Computed values

GGA-PBEsol run on CdCN2 (space group R-3m), at 5 GPa finished: volume = 12.5 Å³/atom; vs experiment: CdCN2 (R-3m) at ambient pressure: volume 13.10 Å³/atom (diffraction)
PET-OMAD-S (machine-learned potential) run on HfSiSe (space group P4/nmm) finished: volume = 17.6 Å³/atom; vs experiment: volume 18.27 Å³/atom (diffraction)
r²SCAN run on tetragonal AlRhCuNb (space group P4mm) finished: volume = 14.2 Å³/atom
GGA-PBEsol run on Cs2AgPCl6 (space group Fm-3m) finished: volume = 26.1 Å³/atom
DFT-LDA run on w-BN (space group P6_3mc) finished: volume = 5.8 Å³/atom; vs experiment: BN (F-43m): volume 5.91 Å³/atom (diffraction)
GGA-PBEsol run on trigonal Rh2AgRu (space group P3m1) finished: volume = 14.2 Å³/atom
Tersoff (force field) run on zinc-blende GaAs (space group F-43m), at 3 GPa finished: volume = 21.7 Å³/atom; vs experiment: GaAs (F-43m) at ambient pressure: volume 22.59 Å³/atom (diffraction)
PET-OMAD-S (machine-learned potential) run on rhombohedral NbTa2B6 (space group R-3m) finished: volume = 9.1 Å³/atom
PET-OMat-S (machine-learned potential) run on low quartz (SiO2) finished: volume = 13.3 Å³/atom; vs experiment: volume 13.03 Å³/atom (diffraction)
PBE+D3(BJ) run on GeC (space group R-3m), +1.2% biaxial strain in the (0001) plane finished: volume = 12.8 Å³/atom
GGA-PBE run on zinc-blende CdS, at 6 GPa finished: volume = 23.9 Å³/atom; vs experiment: CdS (F-43m) at ambient pressure: volume 24.81 Å³/atom (diffraction)
DFT-LDA run on hexagonal SnInAu2 (space group P-6m2) finished: volume = 21.5 Å³/atom
PET-OMAD-S (machine-learned potential) run on hexagonal InTi2C (space group P6_3/mmc), at 7.5 GPa finished: volume = 13.9 Å³/atom
PET-OMat-S (machine-learned potential) run on ScGaAl2N4 (space group R3m) finished: volume = 9.5 Å³/atom
GFN1-xTB (tight binding) run on tetragonal GaAl2P2As (space group I-4m2) finished: volume = 21.8 Å³/atom
GGA-PBEsol run on rutile SnO2, -1% biaxial strain in the (001) plane finished: volume = 12.0 Å³/atom; vs experiment: unstrained SnO2 (P42/mnm): volume 11.91 Å³/atom (diffraction)
PET-OMAD-S (machine-learned potential) run on alpha-Ti finished: volume = 16.7 Å³/atom; vs experiment: volume 17.66 Å³/atom (diffraction)
MACE-MPA-0 (machine-learned potential) run on β-SiC, -1.6% uniaxial strain along [110] finished: volume = 10.4 Å³/atom; vs experiment: unstrained SiC (F-43m): volume 10.35 Å³/atom (diffraction)
GGA-PBE run on Lu (space group P63/mmc) finished: volume = 29.1 Å³/atom; vs experiment: volume 29.50 Å³/atom (diffraction)
MACE-MPA-0 (machine-learned potential) run on trigonal Al2ScN3 (space group P3m1), +2% uniaxial strain along [0001] finished: volume = 12.1 Å³/atom
GGA-PBE run on fcc Au finished: volume = 17.9 Å³/atom; vs experiment: volume 16.96 Å³/atom (diffraction)
DFT-LDA run on trigonal RuCuNi (space group P3m1) finished: volume = 11.6 Å³/atom
r²SCAN run on delafossite ScCuO2 (space group R-3m) finished: volume = 12.8 Å³/atom; vs experiment: volume 12.75 Å³/atom (diffraction)
PET-OMat-S+D3(BJ) (machine-learned potential) run on trigonal Zn2BeS3 (space group P3m1), +2% biaxial strain in the (10-10) plane finished: volume = 18.0 Å³/atom
GGA-PBEsol run on hexagonal W2TiCN2 (space group P-6m2) finished: volume = 9.9 Å³/atom
PET-OMAD-S (machine-learned potential) run on hexagonal TiHf3B8 (space group P6/mmm) finished: volume = 9.4 Å³/atom
GFN1-xTB (tight binding) run on diamond-cubic Ge, at 1 GPa finished: volume = 24.0 Å³/atom; vs experiment: Ge (Fd-3m) at ambient pressure: volume 22.63 Å³/atom (diffraction)
PET-OMAD-S (machine-learned potential) run on hexagonal SiGe (space group P-6m2) finished: volume = 21.2 Å³/atom
GGA-PBEsol run on O3-RhNaO2, -4.5% biaxial strain in the (0001) plane finished: volume = 10.2 Å³/atom; vs experiment: unstrained RhNaO2 (R-3m): volume 10.75 Å³/atom (diffraction)
GGA-PBEsol run on rock-salt ScS (space group Fm-3m) finished: volume = 17.0 Å³/atom; vs experiment: volume 17.23 Å³/atom (diffraction)
PBEsol+D3(BJ) run on zinc-blende AlP, +1.2% biaxial strain in the (001) plane finished: volume = 20.3 Å³/atom
DFT-LDA run on NaCl-type BaSe finished: volume = 34.1 Å³/atom; vs experiment: volume 35.94 Å³/atom (diffraction)